Compound; Symmetry; Case; measured; Functional; Ionization potential [eV]
InGaNSb; P3m1; (11-20) surface, 3.9 Å film; -; PBEsol; 4.97
ordered PbS0.5Se0.5 (110) surface; P4mm; t_film = 15.3 Å; -; PBEsol; 4.38
rutile GeO2; P42/mnm; (100) surface, 6.6 Å film; -; r2SCAN; 8.87
ordered Sn0.2Ge0.8Se0.4Te0.6 (010) surface; Cm; t_film = 4.1 Å; -; HSE06@PBE; 4.77
LaLuO3; P3m1; (11-20) surface, 7.5 Å film; -; LAK; 4.46
RbGdSe2; R-3m; (11-20) surface, 4.2 Å film; -; PBEsol; 5.02
tetragonal silicon disulfide (110) surface; -; t_film = 13.3 Å; -; PBEsol; 6.37
wurtzite CdS; P63mc; (11-20) surface, 10.3 Å film; CdS (P63mc): ionisation energy 7.26 eV (photoemission); HSE06@PBE; 6.72